| compound | space group | system | method | remark | result | measured |
|---|---|---|---|---|---|---|
| tetragonal CuPd2Sc (100) surface | I4/mmm, #139 | 10.1 Å thick film | DFT (PBEsol) | - | WF 4.0 eV | - |
| hexagonal In2Pt3 | P63/mmc, #194 | Lu-for-In substitution (Lu_In) (site 1 of 3), sublattice concentration 1/16 | hybrid DFT (HSE06) | - | average DOS within approximately ±0.4 eV of the Fermi level 0.157 states/eV per atom | - |
| hexagonal CuKSe | P63/mmc, #194 | neutral interstitial K (K_i), supercell size: 24 atoms | AM05 | - | calculated energy gap between occupied and unoccupied states 0.000 eV | - |
| monoclinic AuY | P21/m, #11 | - | DFT (r2SCAN) | - | atomic volume 24 Å³/atom | AuY (Pm-3m): volume = 22.54 Å³/atom (diffraction) |
| 1T-platinum diselenide | - | neutral O interstitial (O_i), supercell size: 27 atoms | HSE06+D3(BJ) | - | average DOS within approximately ±0.4 eV of the Fermi level 0.111 states/eV per atom | - |
| tetragonal Bi2MoO6 | P42/mnm, #136 | Sn-for-Bi substitution (Sn_Bi), x_Sn = 25% | mBJ | - | net spin magnetisation per cell 1 μB; highest spin magnetic moment among all atomic sites 0.790 μB | - |
| orthorhombic Ag2CoF7Sc | Imma, #74 | - | hybrid DFT (HSE06) | not the ground state | highest spin magnetic moment among all atomic sites 2.700 μB | - |
| Ba8AgAs5 | I-4 | Ge substituting for As (site 1 of 2), 20% Ge | optB88-vdW | - | net spin magnetisation per cell 1 μB | - |